Calculated properties

AgAlSe2 in P-4m2, +2.4% biaxial strain in the (001) plane / r2SCAN meta-GGA / cell volume per atom: 25 Å³/atom [measured: unstrained AgAlSe2 (I-42d): volume = 23.83 Å³/atom (diffraction)]
GaAl3As2PSb in Pm, No. 6, (001) in-plane biaxial strain of +0.5% / M11 / computed VBM–CBM gap: 5.0 eV
WMoVCrC2 in P4mm / HSEsol (remark: without LO-TO splitting) / highest optical phonon frequency at Γ: 671 1/cm
LaFClI in R3m, No. 160 / PET-MAD-S 1.6+D3(BJ) (machine-learned potential) / cell volume per atom: 28 Å³/atom
Sc6InGaN8 in R3m / DFT (PBEsol) / hole effective mass m_h* harmonically averaged over directions: 0.626 m_0 / polycrystalline shear modulus in the Voigt-Reuss-Hill approximation: 129.1 GPa / modulus of elasticity (Hill average): 321.4 GPa / elastic stiffness c11: 412.4 GPa / elastic stiffness c12: 122.8 GPa
Al4PAs3 in Pm, No. 6 / r2SCAN meta-GGA / hole effective mass m_h* harmonically averaged over directions: 0.355 m_0 / polycrystalline shear modulus in the Voigt-Reuss-Hill approximation: 45.56 GPa / modulus of elasticity (Hill average): 114.8 GPa / VRH Poisson's ratio: 0.260 / empirically estimated Vickers hardness: 6.879 GPa
Ta3Ru2In3 in P-62m / HSE06 hybrid DFT / cell volume per atom: 18 Å³/atom
RbKPtF6 in P312 / r2SCAN meta-GGA / min. optical phonon freq. at Γ (imag. as negative): -41.45 1/cm
SiO2 (silica) in P21/c, No. 14, ε_biax = -2.4% in the (001) plane, all other strains zero / optPBE-vdW / ΔE vs. the undeformed cell: 3.893 meV/atom / direction-averaged in-plane stress σ_ip (positive for tension): -1.564 GPa
SrCaO2 in R-3m / LDA (VWN) / computed minimum direct energy gap: 3.469 eV
Sr2MgSb2 in Cmc21, No. 36, under uniaxial strain of -1.6% in the [001] direction / PET-MAD-S 1.6 (machine-learned potential) / cell volume per atom: 34 Å³/atom
Cd2HgBeS4 in Pmm2, No. 25 / DFT (PBEsol) (remark: doubtful) / hole effective mass m_h* harmonically averaged over directions: 0.351 m_0
cubic boron phosphide, +4.5% shear deformation between [110] and [001] / SevenNet-0 (machine-learned potential) / ΔE vs. the undeformed cell: 6.556 meV/atom / τ: 3.972 GPa
Co2Ni2GeSi in P4mm / r2SCAN meta-GGA / net magnetization: 0.3 μB per atom
ScGa2AlN4 in P-42m, -1.6% biaxial strain in the (100) plane / PBEsol on HSE06 bands + SOC / directionally averaged electron mobility at room temperature: 905.8 cm² V⁻¹ s⁻¹ / average electron mobility μ_e parallel to the strain plane at room temperature: 875.3 cm² V⁻¹ s⁻¹ / cross-plane electron mobility (normal to the strained plane, 300 K): 966.9 cm² V⁻¹ s⁻¹
Mg6InSn in P4/mmm, No. 123 / SevenNet-l3i5 (machine-learned potential) / min. optical phonon freq. at Γ (imag. as negative): 53.10 1/cm
Ta3NbCo4Ge4 in P-43m, No. 215 / DFT-LDA / transverse acoustic velocity v_T in polycrystalline form: 3.222 km s⁻¹ / elastic Debye temperature θ_D: 436.9 K
NaAlSnTe4 in I-4, No. 82 / r2SCAN meta-GGA / cell volume per atom: 38 Å³/atom
LaAgMg5 in P4/mmm, No. 123 / HSE06 hybrid DFT / compression modulus: 38 GPa
BaAgCuZn in R3m, No. 160 / PBEsol+SOC / electronic DOS in a window of about ±0.2 eV centered on the Fermi energy: 0.544 states/eV per atom
LiLu2TaO6 in P21/c / r2SCAN meta-GGA / static dielectric constant κ: 34
TaAsO in P21/c, No. 14 / r2SCAN meta-GGA / electronic DOS in a window of about ±0.4 eV centered on the Fermi energy: 0.332 states/eV per atom
Na2Sc2S3Te in C2 / r2SCAN meta-GGA (remark: doubtful: it relaxed to a cell whose proportions differ from the given one's by over 8%) / static dielectric constant κ: 8
InGa3AlN5 in R3m, No. 160 / GFN1-xTB (tight binding) / min. optical phonon freq. at Γ (imag. as negative): 53.94 1/cm
PtSe2 (platinum diselenide) in C2/m, No. 12 / rVV10 / cell volume per atom: 23 Å³/atom [measured: PtSe2 (P-3m1): volume = 20.18 Å³/atom (diffraction)]
KLaF4 (potassium lanthanum fluoride) in P4/mmm, No. 123 / DFT (PBEsol) / cell volume per atom: 17 Å³/atom
TiVGe in P-62m, No. 189 / PBEsol+SOC / net magnetization: 0.2 μB per atom
La4Hg3Zn in P4/mmm, at 8 GPa / r2SCAN meta-GGA / min. optical phonon freq. at Γ (imag. as negative): 42.35 1/cm
Zr2TiS3Se3 in P3m1, No. 156 / r²SCAN+rVV10 / hole effective mass m_h* harmonically averaged over directions: 0.228 m_0 / polycrystalline shear modulus in the Voigt-Reuss-Hill approximation: 25.16 GPa / modulus of elasticity (Hill average): 61.46 GPa / elastic stiffness c11: 130.8 GPa / elastic stiffness c12: 28.53 GPa
KICl2 in R-3m / DFT (PBEsol) (remark: without LO-TO splitting) / highest optical phonon frequency at Γ: 260 1/cm
theta-alumina, under uniaxial strain of +1.6% in the [100] direction / r2SCAN meta-GGA / min. optical phonon freq. at Γ (imag. as negative): 193.6 1/cm / lattice thermal conductivity at room temperature, averaged over x, y and z: 39.22 W m-1 K-1 / lattice thermal conductivity (κ_xx + κ_yy + κ_zz)/3 at room temperature with one isotope per element: 39.28 W m-1 K-1 [measured: unstrained Al2O3 (phase not stated): thermal conductivity = 0.29 W/(cm K) (ceramic, 99 wt% Al2O3)]
Zr2TiAu in P4/mmm, No. 123 / r2SCAN meta-GGA / cell volume per atom: 20 Å³/atom